| formula | symmetry | case | method | remark | result | observed |
|---|---|---|---|---|---|---|
| PdNiGe2 | P21/m | -1.5% biaxial strain in the (010) plane | GGA-PBEsol | - | lattice constant a 5.438 Å; lattice constant b 3.582 Å; lattice constant c 5.898 Å; density 8.973 g/cm³; mean distance to the nearest neighbour 2.380 Å; shortest distance from Ge to its first shell of neighbours 2.318 Å | - |
| LiBaGaP2 | I-4m2 | - | PET-OMat-S (machine-learned potential) | - | energy of formation -0.8 eV/atom | - |
| Ni3Ga2Sb2 | C2/m | - | LDA | - | density of states within about 0.2 eV of the Fermi level 0.466 states/eV per atom | - |
| Sn6PbSi3 | Cm | -4.5% uniaxial strain along [100], other dimensions held | GGA-PBE | - | computed band gap 0.0 eV | - |
| ZrVS4 | P-3m1 | +0.5% biaxial strain in the (0001) plane | PBE+D3(BJ) | - | computed band gap 0.0 eV | - |
| MgCdGa4O8 | F-43m | +2% biaxial strain in the (001) plane, other dimensions held | GGA-PBEsol | - | computed band gap 1.8 eV | - |
| K2NiF4 | I4/mmm | - | LDA | - | net moment 0.3 μB/atom | - |
| LiAgB2C2 | P-3m1 | - | GGA-PBEsol | - | volume 9 Å³/atom | - |
| β-Si3N4 | P63/m | started as P63 | SevenNet-0 (machine-learned potential) | - | energy relative to the P63/m structure 0.00 meV/atom | - |
| Sc2Ge2Te5 | P-3m1 | -1% uniaxial strain along [1-100] | rev-vdW-DF2 | - | lattice constant a 4.140 Å; lattice constant c 17.10 Å; density 5.676 g/cm³; mean distance to the nearest neighbour 2.909 Å; shortest distance from Te to its first shell of neighbours 2.837 Å; longest distance from Te to its first shell of neighbours 3.066 Å | - |
| RuCo3Ag2 | Pmmm | on the lattice of RuCo3Ni2 | WC | - | density of states within about 0.2 eV of the Fermi level 1.044 states/eV per atom; spin polarisation near the Fermi level -34.44 %; largest spin moment on one atom 1.533 μB | - |
| Ba2SrTi3O9 | Amm2 | -0.8% biaxial strain in the (001) plane | GGA-PBEsol | doubtful | hole mass (harmonic mean over directions) 1.169 m_e | - |
| orthorhombic perovskite potassium niobium oxide | - | - | GGA-PBEsol | doubtful | mean distance to the nearest neighbour 2.077 Å; shortest distance from Nb to another atom 1.887 Å | - |
| InGa2AlAs4 | P-4m2 | -2.4% uniaxial strain along [100] | GGA-PBEsol | - | computed band gap 0.3 eV | - |
| Cd6P3As | R-3m | - | GGA-PBEsol | - | lattice constant a 8.824 Å; lattice constant c 10.49 Å; density 5.932 g/cm³; mean distance to the nearest neighbour 2.655 Å | - |
| Cd3SeTe2 | P3m1 | - | HSE06@PBE | - | computed smallest direct gap 1.019 eV | - |
| W | Fm-3m | - | GGA-PBEsol | - | volume 16 Å³/atom | W (Im-3m): volume = 15.85 Å³/atom (diffraction) |
| Ti2SeS | Pmm2 | +1.2% biaxial strain in the (010) plane | LDA | - | volume 15 Å³/atom | - |
| SnGe | F-43m | - | r²SCAN | doubtful: it includes the strain energy of another functional's geometry | energy of formation 0.0 eV/atom | - |
| scheelite strontium tungstate | - | - | GGA-PBE | - | volume 15 Å³/atom | - |
| AuGaTe2 | P3m1 | - | LDA | - | volume 29 Å³/atom | - |
| Al4TeSe2S | - | free-standing 2D crystal, +6% biaxial strain in its plane | LDA | - | mean distance to the nearest neighbour 2.472 Å; height between the outermost atoms 4.891 Å; shortest distance from Te to its first shell of neighbours 2.670 Å; longest distance from Te to its first shell of neighbours 2.708 Å | - |
| ScGe2SbSe5 | P3m1 | +3% uniaxial strain along [1-100] | rev-vdW-DF2 | - | energy relative to the unstrained cell 3.695 meV/atom; uniaxial stress, positive in tension 1.471 GPa | - |
| ScInN2 | R-3m | at 4 GPa | GGA-PBEsol | - | volume 12 Å³/atom | - |
| bridgmanite (magnesium metasilicate) | Pnma | -0.75% uniaxial strain along [100] | GGA-PBEsol | - | volume 8 Å³/atom | unstrained MgSiO3 (Pnma): volume = 8.12 Å³/atom (diffraction) |
| LuMn4Al8 | I4/mmm | - | GGA-PBE | - | lattice constant a 8.777 Å; lattice constant c 5.015 Å | - |
| CsBiRe2O8 | P-3m1 | -3% biaxial strain in the (0001) plane | LDA | - | density of states within about 0.4 eV of the Fermi level 0.401 states/eV per atom | - |
| Pb2SeTe | Pm | - | r²SCAN | - | lattice constant a 7.787 Å; lattice constant b 4.494 Å; lattice constant c 11.08 Å; density 7.976 g/cm³; mean distance to the nearest neighbour 3.095 Å; β of the conventional cell 90.04 ° | - |
| Sc3GaN4 | P4/mmm | on the lattice of Sc3InN4 | r²SCAN | without LO-TO splitting | top optical phonon 636 cm-1 | - |
| SnSiO4 | P63 | - | SevenNet-0 (machine-learned potential) | without LO-TO splitting | top optical phonon 1107 cm-1 | - |
| BaTi2HfO6 | P4/mmm | at 8 GPa | MACE-MPA-0 (machine-learned potential) | - | volume 12 Å³/atom | - |
| PtZn3Se3Te | P4/mmm | - | r²SCAN | - | energy of formation -0.4 eV/atom | - |